DFT results

4H-Ge, biaxial ε∥ = +3%, (0001) plane | CHGNet 0.3.0 (machine-learned potential) | volume 24.1 Å³ per atom [experiment: unstrained Ge (Fd-3m): volume = 22.64 Å³/atom (298 K, diffraction)]
GeSiO4 [P63mc] | rigid-ion Morse (force field) | volume 18.9 Å³ per atom
2H-WSe2 | rev-vdW-DF2 | volume 21.0 Å³ per atom [experiment: volume = 20.15 Å³/atom (diffraction)]
hexagonal RuMoCN [P-6m2], under an applied pressure of 4 GPa | MACE-MPA-0 (machine-learned potential) | volume 9.9 Å³ per atom
tetragonal NaInTe2 [I4/mcm], under an applied pressure of 2 GPa | r2SCAN meta-GGA | volume 29.5 Å³ per atom [experiment: NaInTe2 (I4/mcm) at ambient pressure: volume = 31.53 Å³/atom (diffraction)]
rhombohedral BiRuFe2O6 [R3], under an applied pressure of 5 GPa | DFT (PBEsol) (remark: not the ground state) | volume 10.6 Å³ per atom
rhombohedral MgAg [R-3m] | DFT (PBE) | volume 19.0 Å³ per atom [experiment: MgAg (Pm-3m): volume = 17.64 Å³/atom (diffraction)]
KNbSe3 [R3m] | DFT (PBE) | volume 28.1 Å³ per atom
Hg2ZnTe3 [Imm2], -1.5% uniaxial strain along [100] | MACE-MPA-0 (machine-learned potential) | volume 34.3 Å³ per atom
Hf2ZrCr2N5 [R3m], +1% biaxial strain in the (0001) plane | DFT (PBEsol) | volume 10.4 Å³ per atom
tetragonal LiVO2 [I41/amd] | MACE-MPA-0 (machine-learned potential) | volume 9.6 Å³ per atom
layered hexagonal ScN | PET-MAD-S 1.6 (machine-learned potential) | volume 13.3 Å³ per atom [experiment: ScN (Fm-3m): volume = 10.94 Å³/atom (diffraction)]
B1 MgS | DFT (PBE) | volume 17.8 Å³ per atom [experiment: volume = 17.61 Å³/atom (diffraction)]
rhombohedral CaCN2 [R-3m] | optB88-vdW | volume 14.6 Å³ per atom [experiment: volume = 14.54 Å³/atom (diffraction)]
monoclinic CdSnSi2O6 [C2/c], biaxial ε∥ = -1.2%, (001) plane | DFT (PBEsol) | volume 12.6 Å³ per atom
monoclinic Cs4As3Cl3 [Cm], biaxial ε∥ = -2%, (001) plane | PBE+D3 | volume 42.5 Å³ per atom
rhombohedral Ag3AsSe3 [R3c] | DFT (PBEsol) | volume 22.2 Å³ per atom [experiment: volume = 23.06 Å³/atom (diffraction)]
trigonal ScInGa2O6 [P-3m1], biaxial ε∥ = -2%, (10-10) plane | MACE-MPA-0+D3(BJ) (machine-learned potential) | volume 11.2 Å³ per atom
tetragonal BaTiO3, [001] axis strained uniaxially by -2% | DFT (PBE) | volume 13.3 Å³ per atom [experiment: unstrained BaTiO3 (P4mm): volume = 12.85 Å³/atom (diffraction)]
tetragonal LaAgSb2 [P4/nmm] | SevenNet-l3i5 (machine-learned potential) | volume 26.9 Å³ per atom
tetragonal Co2Pt3Si10 [I4/mmm] | SevenNet-l3i5 (machine-learned potential) | volume 14.6 Å³ per atom
VFe [Pm-3m] | vdW-DF-cx | volume 11.5 Å³ per atom [experiment: volume = 12.32 Å³/atom (diffraction)]
monoclinic ordered Ge0.25Si0.75 [Cm], [001] axis strained uniaxially by -2% | MACE-MPA-0 (machine-learned potential) | volume 22.2 Å³ per atom
monoclinic ordered Mg0.25Zn0.75O [Cm], biaxial ε∥ = -3%, (100) plane | rigid-ion Morse (force field) | volume 11.5 Å³ per atom
orthorhombic GaAlPSb [Pmm2], biaxial ε∥ = +1%, (010) plane | DFT (PBEsol) | volume 24.6 Å³ per atom
HfZrO4 [P-4m2], -0.5% biaxial strain in the (001) plane | MACE-MPA-0 (machine-learned potential) | volume 11.4 Å³ per atom
hexagonal HgBiO2 [P63/mmc] | BLYP | volume 20.5 Å³ per atom
trigonal ZnMg2SnO5 [P3m1] | rev-vdW-DF2 | volume 11.9 Å³ per atom
hexagonal ordered Ta0.5Nb0.5C [P-6], biaxial ε∥ = -1.6%, (0001) plane | DFT (PBEsol) | volume 11.7 Å³ per atom
trigonal ordered Hg0.5Zn0.5S [P3m1] | Stillinger-Weber (force field) | volume 22.3 Å³ per atom
trigonal SrZn2CO [P3m1] | DFT (PBEsol) | volume 14.3 Å³ per atom
tetragonal SrPbTi2O6 [I-42m], biaxial ε∥ = +1.5%, (110) plane | SevenNet-0 (machine-learned potential) | volume 12.7 Å³ per atom